{"formula": "ZnTe", "sg": "F-43m", "case": "+1.5% uniaxial strain along [111]", "xc": "bond-order (force field)", "volume [Å³/atom]": 27.6, "observed": "unstrained ZnTe (F-43m): volume = 28.22 Å³/atom (diffraction)"}
{"formula": "Ga4AlP4Sb", "sg": "Imm2, no. 44", "case": "biaxial ε∥ = -2%, (001) plane", "xc": "LDA", "volume [Å³/atom]": 20.7}
{"formula": "L12 CrPd3", "sg": "Pm-3m, no. 221", "xc": "HSEsol", "remark": "not the ground state", "volume [Å³/atom]": 14.5}
{"formula": "AlP", "sg": "P42/mnm", "xc": "PBEsol", "volume [Å³/atom]": 21.4}